Within GGA-PBEsol, Al3ScN4 (#6) (+2% biaxial strain parallel to (100)) is found to have an energy relative to the unstrained structure of 8.256 meV per atom and a mean in-plane stress (negative in compression) of 5.695 GPa.

Within WC, Cd4SSe2Te (P-4m2) is found to have a cell volume per atom of 29 Å³/atom.

LiAlSe2 (I-42d) was studied in GW (G₀W₀@r2SCAN), where its calculated band-gap energy equals 4.6 eV. As measured, LiAlSe2 (Pna21) has a band gap of 3.6 eV (powder, optical band gap).

PbIrScMg (#216) was studied in r²SCAN, where its density equals 10.49 g cm⁻³, its average nearest-neighbor distance equals 2.888 Å, its length of lattice vector a equals 6.670 Å and its Pb-site bond length averaged over the 8 nearest neighbours equals 2.888 Å.

BAl4As4Sb (#44) was studied in r²SCAN (remark: doubtful), where its hole conductivity effective mass (directional harmonic mean) equals 0.369 m_e.

Within LDA, Sn4CuPd2 (#166) (at 1 GPa) is found to have an average DOS within approximately ±0.2 eV of the Fermi level of 0.370 states/eV per atom.

Within LDA, CuRh2Ti (#123) is found to have a ΔHf of -0.6 eV atom⁻¹.

Within HSE12s, VO2(R) (at 10 GPa) (remark: without LO-TO splitting) is found to have a maximum zone-center phonon frequency (no LO-TO splitting) of 892 cm-1. In the lab, VO2 (low-temperature phase, P21/c) at ambient pressure shows a highest zone-centre phonon of 710 cm⁻¹ (infrared-active, E perpendicular to a_m, infrared spectroscopy).

Within MS-B86bl, Au7Ge (Fm-3m) is found to have a cell volume per atom of 17 Å³/atom.

Within HSE06, MoSi (#63) is found to have an average DOS within approximately ±0.2 eV of the Fermi level of 0.264 states/eV per atom and an average Fermi velocity of 4.394 10⁵ m/s.

stannite Cu2CdSiTe4 (I-42m) (+3% biaxial strain in the (110) plane) was studied in SevenNet-l3i5+D3(BJ) (machine-learned potential) (remark: without LO-TO splitting), where its maximum zone-center phonon frequency (no LO-TO splitting) equals 339 cm-1.

Within PET-MAD-S 1.6 (machine-learned potential), AlGa5P3N3 (#156) is found to have a B0 of 116 GPa.

Pt2CuAu (I4/mmm) was studied in r2SCAN+SOC, where its cell volume per atom equals 15 Å³/atom.

Ga2CoV (#123) was studied in GGA-PBEsol, where its ΔHf equals -0.3 eV atom⁻¹.

Ta4P4Te3Se (#5) was studied in SG4, where its calculated band-gap energy equals 0.0 eV.

Rb4ClBr3 (#221) (-1.2% axial strain in the [110] direction) was studied in HSE06, where its lowest q = 0 optical phonon frequency ν_opt (minus sign if imaginary) equals 33.42 cm-1.